First-principles data

rVV10 run on C₂H₆Cl₅SeTa in Cmc2₁, +3.38% shear, axes [001] and [100] finished: calculated band-gap energy = 2.10 eV
DFT-HSE06 run on Au₂PtMg₃ in P4/mmm finished: calculated band-gap energy = 0.00 eV
DFT-HSE06 run on vanadium carbide (VC) in P6₃/mmc, B4-type starting model finished: calculated band-gap energy = 0.00 eV [expt.: VC (NaCl type, Fm-3m): band gap = 0 eV (a metal, no gap)]
DFT (LDA) run on Cs2BaCdAs2 in I4mm finished: calculated band-gap energy = 0.23 eV
rMS-RPBEl run on TlLa₂RbSe₄ in P6̄m2 finished: calculated band-gap energy = 2.42 eV
HSE06+D3(BJ) run on C10H8Br2Cl2N2Pt in P-1 finished: calculated band-gap energy = 3.33 eV
TM run on TiTa₂SiC₄ in P3m1 finished: calculated band-gap energy = 0.00 eV
DFT-PBEsol run on CsAsF4 in C2 finished: calculated band-gap energy = 4.64 eV
optB86b-vdW run on Al₅Mn₂Mo in I4/mmm, uniaxial strain ε = -4.5% along [100] finished: calculated band-gap energy = 0.00 eV
rVV10 run on carbon diselenide (CSe₂) in P6₃/mmc, at 4 GPa finished: calculated band-gap energy = 0.00 eV
DFT-HSE06 run on NbTaScYO₈ in P2, uniaxial strain ε = +3% along [100] finished: calculated band-gap energy = 5.13 eV
DFT-r2SCAN run on UGe2 in Cmmm, +4.5% biaxial strain in the (100) plane finished: calculated band-gap energy = 0.00 eV [expt.: unstrained UGe2 (Cmmm): band gap = 0 eV (a metal, no gap)]
HSE06+D3 run on magnesium metagermanate (MgGeO₃) in P2₁/m finished: calculated band-gap energy = 5.20 eV [expt.: MgGeO3 (Pbca): optical gap = 5.68 eV (polycrystal, 295 K, diffuse reflectance)]
PBE0 run on copper aluminum ditelluride (CuAlTe₂) in Ama2 finished: calculated band-gap energy = 1.40 eV [expt.: CuAlTe2 (I-42d): band gap = 2.06 eV]
DFT-HSE06 run on AlGa₆N₂As₅ in Cm, uniaxial strain ε = -3.6% along [010] finished: calculated band-gap energy = 0.56 eV
r2SCAN+D4 run on C2H8BrN in C2/m finished: calculated band-gap energy = 5.46 eV